* Pt2CuAl [#123]: EAM (force field) (remark: doubtful: it relaxed to a cell whose proportions differ from the given one's by over 8%) atomic volume 14.0 Å³/atom
* BaZrN2 [#129], at 16 GPa: MGGAC theoretical smallest valence-to-conduction band gap at the same k-point 1.488 eV; vs observed: BaZrN2 (P4/nmm) at ambient pressure: smallest direct gap 1.99 eV (298 K, diffuse reflectance)
* YLuO3 [#62], +1.5% biaxial strain in the (001) plane: v2-sregTM theoretical bandgap energy 4.33 eV
* RhCu2Ga [#123]: SCAN atomic volume 12.6 Å³/atom
* ZnTe [Pnma]: r2SCAN (remark: doubtful: it relaxed to a cell whose proportions differ from the given one's by over 8%) atomic volume 29.6 Å³/atom; vs observed: ZnTe (F-43m): volume 28.22 Å³/atom (diffraction)
* Hf2SiO [P63/mmc]: r2SCAN density ρ 11.49 g/cc, average nearest-neighbor distance 2.423 Å, length of lattice vector a 3.029 Å, unit cell dimension c 14.60 Å, mean distance d_avg of the 6 nearest atoms from the O site 2.310 Å
* BaRaZrSnO6 [#216]: LDA enthalpy of formation -3.10 eV/atom
* PbSc2S4 [#166]: rVV10 (remark: without LO-TO splitting) ω_max(Γ) 329 cm^-1
* ScTiW4 [#216]: SCAN atomic volume 17.4 Å³/atom
* ScCo2Sn [Fm-3m], at 5 GPa: OFR2 atomic volume 14.0 Å³/atom; vs observed: ScCo2Sn (Fm-3m) at ambient pressure: volume 14.81 Å³/atom (diffraction)
* BCl [#137], at 0.5 GPa: PET-OMat-S+D3(BJ) (machine-learned potential) atomic volume 20.7 Å³/atom; vs observed: BCl (P42/nmc) at ambient pressure: volume 22.29 Å³/atom (diffraction)
* ScPS2 [#8]: PBEsol (remark: doubtful) direction-averaged optical dielectric constant 8.189, polarization-averaged long-wavelength refractive index 2.862
* Sc3Ga [#221]: r2SCAN length of lattice vector a 4.376 Å, density ρ 4.053 g/cc, average nearest-neighbor distance 3.095 Å
* Pb4SiGe5 [#8]: r2SCAN enthalpy of formation 0.21 eV/atom
* CuPt-ordered GaAlAs2: PBEsol frequency of the lowest Γ-point optical mode (negative values denote imaginary frequencies) 63.07 cm^-1, orientation-averaged phonon thermal conductivity at 300 K 34.97 W/mK, phonon thermal conductivity perpendicular to the c-axis at 300 K 36.40 W/mK, c-axis component of the lattice thermal conductivity tensor at 300 K 32.10 W/mK, κ_l,avg (300 K, no isotope scattering) 35.42 W/mK; vs observed: Al0.5Ga0.5As (alloy, F-43m): thermal conductivity 11 W/(m K) (alloy)
* Ga4NAs3 [#8]: r²SCAN+D4 atomic volume 19.2 Å³/atom
* HfSeTe [P3m1]: HSE03 theoretical bandgap energy 0.16 eV
* Ba3Ca [Fm-3m], on the lattice of Ba3Sr: WC electronic density of states near the Fermi level (within about 0.2 eV) 1.734 states/eV per atom
* Sc6Co2NiPt3 [I4mm]: PBEsol total magnetic moment per atom 0.08 μB/atom
* K2ZrCl2I4 [#12]: r2SCAN (remark: doubtful) electron effective mass m* 1.28 m₀
* BaPtP2 [#10]: BEEF-vdW electronic density of states near the Fermi level (within about 0.2 eV) 0.101 states/eV per atom
* SnGe2Si5 [#111], +1% uniaxial strain along [001]: PBEsol atomic volume 22.3 Å³/atom
* monoclinic HfO2 [#14], +1% uniaxial strain along [001]: PET-OMAD-S (machine-learned potential) atomic volume 11.4 Å³/atom; vs observed: unstrained HfO2 (P21/c): volume 11.53 Å³/atom (diffraction)
* Ag2ZrCl6 [#148], -2% biaxial strain in the (0001) plane: rVV10 (remark: without LO-TO splitting) ω_max(Γ) 315 cm^-1
* Zr6C3N2 [#12]: PBEsol enthalpy of formation -1.32 eV/atom
* SrZn2P2 [P-3m1], at 12 GPa: PET-MAD-S 1.6 (machine-learned potential) orientation-averaged phonon thermal conductivity at 300 K 18.00 W/mK, phonon thermal conductivity perpendicular to the c-axis at 300 K 20.04 W/mK, c-axis component of the lattice thermal conductivity tensor at 300 K 13.94 W/mK, κ_l,avg (300 K, no isotope scattering) 19.72 W/mK
* PdAlO2 [#166]: SevenNet-0 (machine-learned potential) enthalpy of formation -2.01 eV/atom
* Ba2CaH6 [#225]: HSE06 theoretical bandgap energy 3.22 eV
* ZrNb5N6 [#187]: r2SCAN density ρ 8.156 g/cc, average nearest-neighbor distance 2.211 Å, length of lattice vector a 2.998 Å, unit cell dimension c 16.73 Å, mean distance d_avg of the 6 nearest atoms from the Zr site 2.271 Å
* Zr4C2SbS [P-6m2]: HSE06 enthalpy of formation -1.25 eV/atom
* Al3GaO4 [P1], -2.4% uniaxial strain along [001]: HSE06 theoretical bandgap energy 3.45 eV
* K2Na2TiTe4 [#21], -2% biaxial strain in the (100) plane: MACE-MPA-0+D3(BJ) (machine-learned potential) total energy per atom referenced to zero strain 2.471 meV per atom, mean in-plane stress σ_∥ (positive = tensile) -0.557 GPa